{"compound": "Al2In2AsPSb2", "space_group": "Pm, monoclinic", "method": "PBE", "computed energy gap [eV]": 0.00}
{"compound": "zinc-blende CdTe(110) slab", "space_group": "F-43m, cubic", "system": "11.6-Å-thick slab", "method": "PBEsol", "computed energy gap [eV]": 1.31, "experiment": "bulk CdTe (zinc blende, F-43m): band gap = 1.5 eV"}
{"compound": "alpha-cristobalite GeO2", "space_group": "P41212", "system": "(001) surface, 11.0 Å film", "method": "r2SCAN+rVV10", "computed energy gap [eV]": 2.29, "experiment": "bulk GeO2 (rutile, P42/mnm): band gap = 4.68 eV"}
{"compound": "WMoSe4", "space_group": "C2/m", "system": "sheet, 2 layers", "method": "LDA", "computed energy gap [eV]": 1.10, "experiment": "Mo0.5W0.5Se2 (monolayer, P63/mmc): optical gap = 1.57 eV (monolayer, 300 K, photoluminescence)"}
{"compound": "Si3GeSn2(010) slab", "space_group": "Cm, monoclinic", "system": "8.2 Å film with H-terminated surfaces", "method": "PBE", "computed energy gap [eV]": 0.93}
{"compound": "MoSeTe", "space_group": "P-3m1, trigonal", "system": "2D sheet, layer number N = 1", "method": "r2SCAN", "computed energy gap [eV]": 1.41}
{"compound": "B2 AlNi(110) slab", "space_group": "Pm-3m, cubic", "system": "18.2-Å-thick slab", "method": "PW91", "computed energy gap [eV]": 0.00, "experiment": "bulk AlNi (CsCl structure, Pm-3m): band gap = 0 eV (metallic, no gap)"}
{"compound": "Sn3GeTe4Se4", "system": "2D sheet", "method": "HSEsol", "computed energy gap [eV]": 0.00}
{"compound": "cubic LaAlO3", "space_group": "Pm-3m", "method": "TPSS", "computed energy gap [eV]": 3.48, "experiment": "LaAlO3 (amorphous): band gap = 5.6 eV"}
{"compound": "TiHfO4", "space_group": "P21/m, monoclinic", "method": "HSE03", "computed energy gap [eV]": 4.91, "experiment": "TiHfO4 (orthorhombic, Pbcn): optical gap = 3.42 eV (film, annealed, indirect allowed transition, XPS Hf:Ti 0.38:0.62, optical absorption)"}
{"compound": "B1 AlN(001) slab", "system": "4.0-Å-thick slab", "method": "PBE0@PBE", "computed energy gap [eV]": 4.82, "experiment": "bulk AlN (hexagonal): band gap = 6.1 eV (single crystal, 6 K, m-plane crystal, exciton energy plus estimated 71 meV binding energy, polarized reflection)"}
{"compound": "CuAu I", "method": "LDA", "computed energy gap [eV]": 0.00}
{"compound": "anatase HfO2", "space_group": "I41/amd", "system": "(001) surface, 13.2 Å film", "method": "PBEsol", "computed energy gap [eV]": 3.47, "experiment": "bulk HfO2 (phase not stated): band gap = 6.0 eV"}
{"compound": "monoclinic ZrO2(010) slab", "system": "7.9-Å-thick slab", "method": "HSE06@PBE", "computed energy gap [eV]": 3.58, "experiment": "bulk ZrO2 (P21/c): band gap = 5.5 eV"}
{"compound": "SnSi3(11-20) slab", "space_group": "R3m, rhombohedral", "system": "8.1 Å film with H-terminated surfaces", "method": "LDA", "computed energy gap [eV]": 1.09}
{"compound": "GaIn3Cd2O8", "space_group": "R-3m, rhombohedral", "method": "HSE06@PBE", "computed energy gap [eV]": 2.33}